Cu by HSEsol -> density of states N(E) averaged over approximately EF ± 0.2 eV 0.224 states/eV per atom, average Fermi velocity 14.50 10⁵ m/s
LaNiGa3 (I4mm) by DFT-r2SCAN -> formation energy from the elements -0.67 eV per atom
Mg2 Pb2 S5 Sn1 (R3m), under uniaxial strain of +2.4% in the [0001] direction by DFT-r2SCAN -> lattice parameter along the a axis 3.936 Å, length of lattice vector c 51.04 Å, ρ 5.398 g/cm^3, average nearest-neighbor distance 2.779 Å, shortest Sn–neighbor distance in the first coordination shell 2.885 Å, longest Sn bond length in the first coordination shell 2.924 Å
In1 Sb1 Se1 Te2 (C2/m) by PET-MAD-S 1.6+D3(BJ) (machine-learned potential) -> Voigt–Reuss–Hill shear modulus 15.80 GPa, Hill Young's modulus EH 40.63 GPa, Poisson's ratio (Voigt–Reuss–Hill average) 0.286
Cs2TiSe3 (Cmcm), +2% biaxial strain in the (010) plane, other dimensions held by DFT-HSE06 -> average nearest-neighbor distance 2.849 Å, shortest Se–neighbor distance in the first coordination shell 2.343 Å, longest Se bond length in the first coordination shell 2.545 Å
I2 Sn1 (R-3m), in the PbI2 lattice by GW (G0W0 from PBE) -> calculated min. direct gap 2.753 eV [measured: I2 Sn1 (layered 2H-PbI2 type (1T) monolayer, P-3m1): band gap 2.9 eV (monolayer, film, scanning tunnelling spectroscopy)]
Ag1 Ca3 (P-6m2) by BEEF-vdW -> volume 37.0 Å³/atom
As4 Ga1 In3 (P2/m) by DFT-r2SCAN -> calculated bandgap 0.00 eV [measured: As4 Ga1 In3 (alloy, F-43m): band gap 0.57 eV (13 K, photoluminescence)]
Cd1 Pb2 Se4 Sn1 (R3m), under uniaxial strain of +1.6% in the [0001] direction by DFT-r2SCAN -> strain energy per atom 1.099 meV per atom, uniaxial stress (+ tensile, − compressive) 0.837 GPa
H2 K1 N1 (Cm) by AFQMC -> cohesive energy per atom 2.994 eV per atom
KScO2 (P63/mmc) by RPA@r2SCAN -> formation energy from the elements -3.06 eV per atom
Al2 Cd1 O4 (Pnma) by SevenNet-0 (machine-learned potential) -> bulk elastic modulus 188 GPa
Ca1 La1 Pd1 Zn2 (Imm2), biaxially strained by -1.2% in the (100) plane by AM05 -> calculated bandgap 0.00 eV
Ca1 Ge1 Mg1 (P63/mmc), in the CaZnGe lattice by DFT-HSE06 (remark: doubtful) -> calculated min. direct gap 0.565 eV
Al2 In3 P5 (I-4m2), biaxially strained by +2% in the (001) plane by r2SCAN+D4 (remark: without LO-TO splitting) -> highest-frequency Γ mode without LO–TO splitting 419 cm^-1
Ba2Sr4Ni2SO7 (P-1) by DFT-PBEsol -> volume 17.6 Å³/atom
WRhNi4 (F-43m) by SevenNet-0 (machine-learned potential) -> volume 11.9 Å³/atom
Zr2CSb (R-3m) by MS1 -> density of states N(E) averaged over approximately EF ± 0.2 eV 0.548 states/eV per atom, average Fermi velocity 5.377 10⁵ m/s
Sn2Ge3 (R3m) by optB88-vdW -> density of states N(E) averaged over approximately EF ± 0.4 eV 0.076 states/eV per atom
HfAl7 (Fm-3m) by DFT (LDA) -> volume 16.4 Å³/atom
Rh7 Ru1 (Fm-3m) by revTPSS -> volume 13.5 Å³/atom
C2 I1 N1 O1 (P-1) by r2SCAN+D3(BJ) (remark: doubtful) -> harmonic mean of the directional hole effective masses 2.081 m₀
Cd1 Cl6 Sn1 (R-3) by DFT-HSE06 -> volume 25.7 Å³/atom
Cd1 In2 O6 Sn1 (R3), uniaxial [1-100] strain of +3%, laterally clamped by DFT-HSE06 -> calculated min. direct gap 2.413 eV
Ag3 Al3 Pd1 (I4mm) by PET-OMAD-S (machine-learned potential) (remark: doubtful: the cell and its end members may not have kept one structure) -> excess enthalpy over a mechanical mixture of Immm Ag4Al3 and Immm Pd4Al3 -25.43 meV per atom
Ge1 P6 Si2 Zn3 (C2) by DFT-HSE06 -> formation energy from the elements -0.31 eV per atom
As3 Ga1 Hf2 (P-4m2) by DFT-PBEsol -> formation energy from the elements -0.77 eV per atom
Co6 Ga1 Mo1 (P4/mmm) by DFT-HSE06 -> volume 10.8 Å³/atom
MgCdTe2 (P-4m2), +1.5% biaxial strain in the (001) plane by PET-MAD-S 1.6 (machine-learned potential) -> average κL at 300 K 6.593 W/m-K, in-plane (⊥ c) lattice thermal conductivity at 300 K 6.902 W/m-K, c-axis phonon thermal conductivity κph at T = 300 K 5.976 W/m-K, Tr(κL)/3 at 300 K with zero isotopic mass variance 6.769 W/m-K
La1 Sb1 Zn2 (P4/mmm) by DFT-HSE06 -> bulk elastic modulus 53 GPa
Ag1 Sn1 Y2 (Fm-3m) by DFT-r2SCAN -> lattice parameter along the a axis 7.382 Å, ρ 6.678 g/cm^3, average nearest-neighbor distance 3.196 Å
Cr1 Rb1 S2 (R3m) by HLE16 -> largest local spin magnetic moment μ_spin 3.704 μ_B